Simulation summary

We ran DFT-LDA on trigonal Pb3SeTe2 [No. 164] and found that its calculated Eg^dir is 0.464 eV.
When C-type yttria is calculated with HSE06@PBE, the calculated Eg^dir is 5.732 eV. Experimentally, Y2O3 (Ia-3) has an optical gap of 5.61 eV (polycrystal, Tauc analysis of the UV absorption edge).
When hexagonal magnesium iodide [No. 186] is calculated with HSE06@PBE, the calculated Eg^dir is 4.763 eV.
When TiO2 [P6422] is calculated with r2SCANh, the calculated Eg^dir is 4.811 eV. As measured, TiO2 (anatase, I41/amd) has a smallest direct gap of 3.5 eV.
When rhombohedral LaYAl2O6 [No. 155] (uniaxially strained by +3.6% along [11-20]) is calculated with PBE0+D3(BJ)-ATM (remark: doubtful: the cells may differ in a second way, such as a distortion that only some of them made, so their differences needn't come from the stated change), the calculated Eg^dir is 6.679 eV.
When a sheet of Cd2SSe is calculated with DFT (PBEsol), the calculated Eg^dir is 1.773 eV.
We ran DFT (PBEsol) on YSc3InN5 [Cm] (-1.5% biaxial strain in the (010) plane) and found that its calculated Eg^dir is 1.209 eV.
We ran r2SCAN+rVV10 on Li8SnO6 [R-3] and found that its calculated Eg^dir is 4.872 eV.
We ran DFT (PBEsol) on trigonal InGa4AlN6 [No. 156] (uniaxially strained by -3% along [0001], zero transverse strain) and found that its calculated Eg^dir is 1.276 eV.
When orthorhombic Sn2BiTaO6 [No. 38] is calculated with DFT (PBEsol), the calculated Eg^dir is 2.127 eV.
When AlBN2 [Cm] (-0.5% biaxial strain in the (001) plane) is calculated with HSE06@PBE, the calculated Eg^dir is 4.059 eV.
We ran HSE06@PBE on tetragonal hafnium germanate [No. 115] and found that its calculated Eg^dir is 2.403 eV.
We ran DFT (PBEsol) on hexagonal CdZnS2 [No. 186] (+2% (10-10) biaxial strain) and found that its calculated Eg^dir is 1.103 eV.
When cubic cesium lead bromide (+3% (111) biaxial strain) is calculated with GW (G₀W₀@PBE), the calculated Eg^dir is 2.365 eV.
We ran DFT (PBE) on K2Hg3Ge2S8 [C2] (+3.38% shear strain between [001] and [010]) and found that its calculated Eg^dir is 2.041 eV.
We ran DFT (PBE) on spinel tricobalt tetroxide (at 4.5 GPa) and found that its calculated Eg^dir is 0.332 eV.